Computed values

We ran PET-OMat-S (machine-learned potential) on 3C-aluminium nitride (biaxial ε∥ = +3%, (001) plane) and found that its average volume per atom is 11 Å³/atom. In the lab, unstrained AlN (P63mc) shows a volume of 10.43 Å³/atom (diffraction).
When MnCrAl (space group P4/nmm) is calculated with rMS-RPBEl, the average volume per atom is 12 Å³/atom.